Computed values

With r²SCAN, we obtain for a neutral Ge vacancy (site 1 of 2) in a sheet of GeAsSe (24-atom cell) an electron affinity of 4.26 eV. Calculations on the (0001) surface of Sc2O3 (R-3c) (4.7 Å film) with GGA-PBE yield an electron affinity of 1.35 eV. Calculations on a 2D form of Al3BN4 with GGA-PBE yield an electron affinity of 2.40 eV. Calculations on the (11-20) surface of HgZnSSe (P3m1) (8.1 Å film) with GGA-PBEsol yield an electron affinity of 4.43 eV. Calculations on a 2D form of Br4Nb2S3Se (Cm, #8) (1L) with optB88-vdW yield an electron affinity of 4.31 eV. With r²SCAN, we obtain for the (100) surface plane of As2Ga3P (Imm2, #44) (7.9 Å thick) an electron affinity of 3.97 eV. With PW91, we obtain for the (110) surface plane of zinc-blende BiIn (9.7 Å thick) an electron affinity of 3.79 eV. Calculations on a sheet of InSe (R3m) (3 layers) with optB86b-vdW yield an electron affinity of 4.87 eV. In the lab, InSe (layered, R3m) shows an electron affinity of 4.45 eV (few layers). With HSE, we obtain for the (11-20) surface plane of Ni2SiTeY2 (R3m, #160) (8.6 Å thick) an electron affinity of 2.80 eV. With GGA-PBE, we obtain for the (010) surface plane of cotunnite-type F2Pb (3.9 Å thick) an electron affinity of 1.93 eV. With PBE+D3(BJ), we obtain for a 2D form of SSeW (P-3m1, #164) (5 layers thick) (remark: doubtful) an electron affinity of 4.20 eV. Calculations on the (100) surface of TeSe (C2) (16.7 Å film) with GGA-PBEsol yield an electron affinity of 4.97 eV.